First-principles data

We ran HSEsol on AuBaMg₂Si (space group I4mm) and found that its mean atomic volume is 23.9 Å³/atom.
We ran LAK on ordered GaSb₀.₇₅P₀.₂₅ (space group P4̄3m) (uniaxially strained by -4.5% along [111]) and found that its mean atomic volume is 27.2 Å³/atom.
We ran r2SCAN+SOC on ordered In₀.₂Ga₀.₂Al₀.₆As (space group Imm2) and found that its mean atomic volume is 23.9 Å³/atom.
We ran EAM (force field) on PtNi2Co3 (space group P4/mmm) and found that its mean atomic volume is 11.6 Å³/atom.
We ran BEEF-vdW on Hf2Ti3VN6 (space group P-3m1) and found that its mean atomic volume is 10.2 Å³/atom.
When GaOSc₃ (space group Pmmm) is calculated with PBEsol, the mean atomic volume is 16.3 Å³/atom.
When AgGeInO₄ (space group I4̄) is calculated with r²SCAN, the mean atomic volume is 16.4 Å³/atom.
We ran PBEsol on KLiSe₂Zn (space group I4̄m2) and found that its mean atomic volume is 22.6 Å³/atom.
When AlInS₃ (space group R3m) (biaxially strained by +0.75% in the (0001) plane) is calculated with PET-OMat-S+D3(BJ) (machine-learned potential), the mean atomic volume is 21.7 Å³/atom.
When Ca3ZnO4 (space group Cmmm) (-2.4% uniaxial strain along [001]) is calculated with LDA, the mean atomic volume is 12.1 Å³/atom.
When Y3Zn2Ga (space group P4/mmm) is calculated with r2SCAN+D3(BJ)-ATM, the mean atomic volume is 22.4 Å³/atom.
We ran PET-OMat-S+D3(BJ) (machine-learned potential) on AsN (space group Cm) and found that its mean atomic volume is 24.1 Å³/atom.
When antiperovskite NSbSr₃ (biaxially strained by -2% in the (001) plane) is calculated with SevenNet-l3i5 (machine-learned potential), the mean atomic volume is 27.7 Å³/atom.
We ran HISS+SOC on YHfGe (space group P4/nmm) and found that its mean atomic volume is 22.8 Å³/atom.
When HfMoGe (space group Pnma) (-1% biaxial strain in the (010) plane) is calculated with HSE06, the mean atomic volume is 16.9 Å³/atom.
We ran PBEsol on tilasite (AsCaFMgO₄) (P = 8 GPa) and found that its mean atomic volume is 11.2 Å³/atom. Measurements on AsCaFMgO4 (C2/c) at ambient pressure find a volume of 12.11 Å³/atom (diffraction).
When AgBi₃S₆ (space group P1̄) (uniaxially strained by -1.6% along [010]) is calculated with optPBE-vdW, the mean atomic volume is 25.5 Å³/atom.
When MgPb₂SnTe₄ (space group P2/m) is calculated with TM, the mean atomic volume is 31.0 Å³/atom.
We ran HSE06 on spinel CdIn2O4 (space group Fd-3m) and found that its mean atomic volume is 14.0 Å³/atom. When it is measured, the volume is 13.75 Å³/atom (diffraction).
When 3C-silicon carbide is calculated with AFQMC, the mean atomic volume is 10.4 Å³/atom. As measured, it has a volume of 10.35 Å³/atom (diffraction).
We ran r2SCAN-L on AuPtZn (space group I4mm) and found that its mean atomic volume is 15.8 Å³/atom.
When CsS₃Si (space group P1̄) (uniaxially strained by +0.75% along [100]) is calculated with PBEsol, the mean atomic volume is 27.5 Å³/atom.
When Ba4AlGa3O10 (space group Fmm2) is calculated with r2SCAN+rVV10, the mean atomic volume is 14.7 Å³/atom.
When AlNY₃ (space group Pm3̄m) (biaxially strained by -0.8% in the (111) plane) is calculated with r²SCAN, the mean atomic volume is 21.4 Å³/atom.
When NaAg2ScCl6 (space group R-3) (+2% uniaxial strain along [1-100]) is calculated with HSE06, the mean atomic volume is 24.8 Å³/atom.
When CsCl-type CoGa is calculated with PBEsol, the mean atomic volume is 11.5 Å³/atom. Experiment gives it a volume of 11.98 Å³/atom (diffraction).
When spinel CdGa2O4 (space group Fd-3m) is calculated with LDA, the mean atomic volume is 11.2 Å³/atom.
We ran r2SCAN+rVV10 on B₂F₂OPbS₂ (space group Cm) and found that its mean atomic volume is 15.4 Å³/atom.
We ran PBEsol on ordered Sn₀.₁₂₅Si₀.₈₇₅ (space group R3m) and found that its mean atomic volume is 21.6 Å³/atom.
We ran r2SCAN+rVV10 on 2H-molybdenum ditelluride and found that its mean atomic volume is 25.7 Å³/atom. When it is measured, the volume is 24.96 Å³/atom (diffraction).
We ran r²SCAN on ordered AlP₀.₈As₀.₂ (space group I4̄m2) and found that its mean atomic volume is 20.9 Å³/atom.
We ran r²SCAN on CeCoGe3 (space group I4mm) and found that its mean atomic volume is 17.8 Å³/atom. Experimentally, CeCoGe3 (I4mm) has a volume of 18.34 Å³/atom (diffraction).